Computed values

| Formula | Symmetry | Case | Functional | Remark | Result | measured |
|---|---|---|---|---|---|---|
| Ca2Au4Zn3Sn | #115 | Ca_{Zn}^{0} defect (5-fold site), pure-element reservoirs, 30-atom supercell | PBEsol | - | E_f 0.62 eV | - |
| FeCoGa | #107 | V_{Fe}^{0} defect, pure-element reservoirs, 27-atom supercell | HSE06 | doubtful: it includes the strain energy of another functional's geometry | E_f 0.35 eV | - |
| CuI2O6 | #4 | S_{O} defect (site 3 of 6), substitution level 1/24 | r2SCAN | - | substitution energy 2.07 eV | - |
| Li3MgAl4 | #115 | V_{Mg}^{0} defect, 32-atom host supercell | r2SCAN | - | mean outward displacement of first-shell atoms from the defect site -0.157 Å; maximum displacement of a host atom from its unrelaxed position 0.519 Å | - |
| In3Al2AsSb4 | #119 | P_{As} defect, substitution level 1/5 | LDA | - | computed HOMO-LUMO gap 0.118 eV | - |
| PbMn2O6 (11-20) surface | #162 | slab thickness = 9.8 Å | PBEsol | not the ground state | average DOS within approximately ±0.2 eV of the Fermi level 0.238 states/eV per atom; spin polarization around the Fermi energy 40.36 %; largest local magnetic moment (spin contribution) 2.271 μ_B | - |
| cesium fluoborate | #62 | - | r2SCAN | - | enthalpy of formation -3.26 eV atom⁻¹ | formation enthalpy = -1888 kJ/mol (298.15 K, National Bureau of Standards critical evaluation of thermochemical measurements) |
| WMo2SnS8 | #156 | V_{S}^{0} defect (site 2 of 8), pure-element reservoirs, 36-atom supercell | HSE06 | doubtful: it includes the strain energy of another functional's geometry | E_f 3.48 eV | - |
| V2Ru | #164 | - | MACE-MPA-0 (machine-learned potential) | - | volume 13.5 Å³ per atom | - |
| PtCu2Al (110) surface | #216 | slab thickness = 8.4 Å | PBEsol | - | work function φ 4.91 eV | - |
| InAlO2 | R-3m | Si substituting for Al, 1 in 7 | WC | doubtful: it includes the strain energy of another functional's geometry | substitution energy 1.10 eV | - |
| ZrTi2V2N5 | #139 | - | r2SCAN+rVV10 | - | enthalpy of formation -1.64 eV atom⁻¹ | - |
| MgHf2Ni2 | - | (100) film, about 7 Å thick (on the ordered crystal's own axes) | r2SCAN | - | work function φ 4.01 eV | - |
| LiHf2N3 | #12 | - | TASK | - | computed bandgap energy 2.80 eV | - |
| AuInSb (11-20) surface | #156 | slab thickness = 12.2 Å | SOGGA | doubtful: it includes the strain energy of another functional's geometry | surface energy per unit area 0.71 J m-2 | - |
| TiSi2-type RuAl2 | - | - | HSEsol | - | computed widest band gap in the vicinity of the Fermi level 0.599 eV; computed HOMO-LUMO gap 0.599 eV | band gap = 0.3 eV (polycrystal, 95% dense, Arrhenius fit of resistivity above 500 K) |
| BaIr4In6 | - | (001) film, about 10 Å thick, orientation given in the ordered crystal's axes, with aluminum in place of the outermost indium | r2SCAN | - | computed bandgap energy 0.00 eV | - |
| Mg7TiH16 | #225 | Ti_{Mg}^{0} defect (site 2 of 2), pure-element reservoirs, 24-atom supercell | LDA | doubtful: it includes the strain energy of another functional's geometry | E_f -3.48 eV | - |
| ordered Sn0.25Si0.25Ge0.5 | #1 | Si_{Ge}^{0} defect (site 6 of 8), 32-atom host supercell | HSE06 | - | computed widest band gap in the vicinity of the Fermi level 0.662 eV; computed HOMO-LUMO gap 0.662 eV | - |
| CaY4Rh5 | #123 | - | HSE06 | - | computed bandgap energy 0.00 eV | - |
| Co2Pd2Ni5 | #12 | - | MACE-MPA-0 (machine-learned potential) | without LO-TO splitting | highest phonon wavenumber at q = 0 (without LO–TO splitting) 239 1/cm | - |
| GaAl3As3Sb | Amm2 | - | HSE06 | - | enthalpy of formation -0.47 eV atom⁻¹ | - |
| chalcopyrite cadmium silicon diarsenide | #122 | Se_{As} defect, substitution level 1/16 | HSE06 | doubtful: it includes the strain energy of another functional's geometry | substitution energy 0.73 eV | - |
| VPd5Au2 | I4/mmm | neutral V vacancy, 32-atom cell, from the pure elements | PBEsol | doubtful: it relaxed to a cell whose proportions differ from the given one's by over 8% | E_f 2.27 eV | - |
| Zn3InAlSe6 | #146 | - | HSE06 | - | cell length a 6.980 Å; unit cell dimension c 19.66 Å | - |
| Mg2ZnO3 (110) surface | #36 | slab thickness = 9.8 Å | PBEsol | - | conduction band minimum below the vacuum level 3.46 eV | - |
| K2LiSb | #63 | V_{Sb}^{0} defect, pure-element reservoirs, 32-atom supercell | HSE06 | doubtful: it includes the strain energy of another functional's geometry | E_f 3.39 eV | - |
| BaPtGaSnGe | #39 | - | PET-OMAD-S (machine-learned potential) | - | volume 22.9 Å³ per atom | - |
| 14H-PbI2 | P3m1 | sheet, 3 layers | LDA | - | computed smallest direct gap 2.217 eV | PbI2 (R-3m): band gap = 2.98 eV (film, 1 layer, scanning tunnelling spectroscopy) |
| manganese diantimonide (111) surface | #205 | slab thickness = 11.2 Å | vdW-DF-cx | - | work function φ 4.44 eV | - |
| MgCd2ZnSe4 | P3m1 | - | HISS | - | computed smallest direct gap 2.319 eV; hole conductivity effective mass (directional harmonic mean) 0.415 m₀ | - |
| ZrNiGe2 | #129 | Zr_{Ni}^{0} defect, 32-atom host supercell | r2SCAN | - | mean outward displacement of first-shell atoms from the defect site 0.102 Å; maximum displacement of a host atom from its unrelaxed position 0.266 Å | - |